DFT results

We ran r²SCAN+rVV10 on V2Cs4O7 (C2/m) and found that its heat of formation is -2.53 eV/atom.
We ran r²SCAN+rVV10 on Cs3Te2Se2 (P-1) and found that its heat of formation is -0.95 eV/atom.
We ran DFT (r2SCAN) on Ca2RaO3 (P-3m1) and found that its heat of formation is -2.86 eV/atom.
We ran hybrid DFT (HSE06) on Sc3AuO6 (P-1) and found that its heat of formation is -2.76 eV/atom.
When BiBa3Br2 (Immm) is calculated with r²SCAN+rVV10, the heat of formation is -1.78 eV/atom.
We ran r²SCAN+rVV10 on Zn2Cr5P6O24 (P-1) and found that its heat of formation is -2.38 eV/atom.
When TmAsSe (P4/nmm) is calculated with r²SCAN+rVV10, the heat of formation is -1.65 eV/atom.
We ran DFT (r2SCAN) on ScHf (P-6m2) and found that its heat of formation is 0.04 eV/atom.
We ran optB86b-vdW on GaY2Ge2 (Immm) and found that its heat of formation is -0.79 eV/atom.
When Mo3B4 (Immm) is calculated with DFT (r2SCAN), the heat of formation is -0.43 eV/atom.
When ordered ZnTe0.5Se0.5 (P-4m2) is calculated with r²SCAN+rVV10, the heat of formation is -0.66 eV/atom.
When BiRhMg (P42/mnm) is calculated with r²SCAN+rVV10, the heat of formation is -0.31 eV/atom.
In experiments on Pt2V (Immm), the formation enthalpy is -111.6 kJ/mol, or -0.3856 eV/atom (direct synthesis calorimetry at 1473 K). When MoPt2-type Pt2V is calculated with DFT (r2SCAN), the heat of formation is -0.61 eV/atom.
We ran r²SCAN+rVV10 on In2BeCd4Te8 (I-4m2) and found that its heat of formation is -0.46 eV/atom.
When Ra3CoC3N3 (P63/m) is calculated with DFT (r2SCAN), the heat of formation is -0.62 eV/atom.
We ran r²SCAN+rVV10 on Nd3CaO4Se2Br (Amm2) and found that its heat of formation is -2.98 eV/atom.
Experimentally, Mg2SiO4 (Fd-3m) has a formation enthalpy of -3.18 eV/atom (spinel, 298 K). When magnesium orthosilicate (Fd-3m) is calculated with DFT (r2SCAN), the heat of formation is -3.04 eV/atom.
When YZr4Ru5 (P4/mmm) is calculated with DFT (r2SCAN), the heat of formation is -0.66 eV/atom.
We ran DFT (r2SCAN) on Ag2HgGeO4 (Fmm2) and found that its heat of formation is -0.78 eV/atom.
When sulvanite-type copper niobium sulfide (P-43m) is calculated with hybrid DFT (HSE06), the heat of formation is -0.74 eV/atom.
When Hf3CaN4 (Cmmm) is calculated with DFT (r2SCAN), the heat of formation is -1.88 eV/atom.
When ZrGeSi (Cmcm) is calculated with DFT (r2SCAN), the heat of formation is -0.65 eV/atom.
When double perovskite barium gadolinium niobate (I4/m) is calculated with DFT (r2SCAN), the heat of formation is -3.35 eV/atom.
Experimentally, SiS2 (Ibam) has a formation enthalpy of -0.8658 eV/atom (298 K). When CdI2-type silicon disulfide is calculated with r²SCAN+rVV10, the heat of formation is -0.66 eV/atom.
We ran DFT (r2SCAN) on AuRu2Zr (P4/mmm) and found that its heat of formation is -0.30 eV/atom.
When Be2CdTe3 (Cc) is calculated with hybrid DFT (HSE06), the heat of formation is -0.49 eV/atom.
We ran r²SCAN+rVV10 on rubidium tetrafluoroaluminate (P-62m) and found that its heat of formation is -3.70 eV/atom.
When NO2PtF6 (Cmmm) is calculated with optB86b-vdW, the heat of formation is -1.06 eV/atom.
When SnSi2S6 (C2/c) is calculated with r²SCAN+rVV10, the heat of formation is -0.61 eV/atom.
When NbLiN2 (Pnma) is calculated with hybrid DFT (HSE06), the heat of formation is -1.03 eV/atom.
We ran r²SCAN+U on MgFeGaO4 (P4122) and found that its heat of formation is -2.29 eV/atom.
When MgAl2SiN4 (I-42m) is calculated with r²SCAN+rVV10, the heat of formation is -1.51 eV/atom.